GaP (gallium phosphide), (110) slab, about 10 Å thick, with As for the outermost P / HSE06@PBE / computed direct gap Eg,dir 2.200 eV
trigonal ordered GaP0.5As0.5 (space group P3m1, #156) / HSE06@PBE / computed direct gap Eg,dir 1.618 eV [measured: GaP0.5As0.5 (alloy, F-43m): smallest direct gap = 2.04 eV (polycrystal, 1e+17 carriers per cm³, 300 K, electroreflectance)]
GeZrO4 (space group Cmmm), (100) surface, 13.1 Å film / DFT (PBE) / computed direct gap Eg,dir 1.004 eV
hexagonal diamond Si / HSE06@PBE / computed direct gap Eg,dir 1.681 eV [measured: Si (Fd-3m): smallest direct gap = 3.29 eV (at 300 K, by electroreflectance, on a single crystal)]
tetragonal Cd2MgSe3 (cadmium magnesium selenide) (space group I-4m2, #119), (100) surface plane, 10.7 Å film / HSE06@PBE / computed direct gap Eg,dir 2.455 eV
Ge2SSe (space group Pmc21), sheet, 3 layers / HSE06@PBE / computed direct gap Eg,dir 1.651 eV [measured: bulk Ge2SSe (alloy, Pnma): smallest direct gap = 1.38 eV (polarised absorption and photoreflectance)]
monoclinic TaVO5 (tantalum vanadium oxide) (space group P21/m, #11) / HSE06 hybrid DFT / computed direct gap Eg,dir 3.641 eV
corundum-type Ga2O3 (0001), 6.7 Å film / rev-vdW-DF2 / computed direct gap Eg,dir 3.147 eV [measured: bulk Ga2O3 (corundum, R-3c): smallest direct gap = 5.32 eV]
Al4SiO8 (space group C2/m), (001) surface, 14.8 Å film / DFT-LDA / computed direct gap Eg,dir 2.504 eV [measured: bulk Al4SiO8 (mullite, Pbam): band gap = 7.7 eV (single crystal, 2:1-mullite)]
vacancy-ordered double perovskite Rb2PdCl6 (space group Fm-3m), (111) surface, 17.1 Å film / HSEsol / computed direct gap Eg,dir 2.457 eV
wurtzite AsGa (10-10), 13.8 Å film / HSE06@PBE / computed direct gap Eg,dir 1.598 eV [measured: bulk AsGa (F-43m): band gap = 1.43 eV (bulk)]
rhombohedral Al2O3 (aluminum oxide) (space group R-3, #148), (11-20) surface plane, 9.6 Å film / PBE0@PBE / computed direct gap Eg,dir 6.233 eV [measured: bulk Al2O3 (α, R-3c): band gap = 8.8 eV (300 K)]
cuprite Cu2O (111), 7.3 Å film / HSEsol / computed direct gap Eg,dir 1.986 eV [measured: bulk Cu2O (Pn-3m): band gap = 2.2 eV (0 K)]
trigonal InScO3 (indium scandium oxide) (space group P3m1, #156) / HSE06 hybrid DFT / computed direct gap Eg,dir 3.637 eV
orthorhombic MgPbS2 (magnesium lead sulfide) (space group Pmmn, #59), (010) surface plane, 17.1 Å film / HSE06@PBE / computed direct gap Eg,dir 2.417 eV
ZrO2 (zirconium oxide), (100) slab, about 8 Å thick, with S for the outermost O / PBE0@PBE / computed direct gap Eg,dir 3.868 eV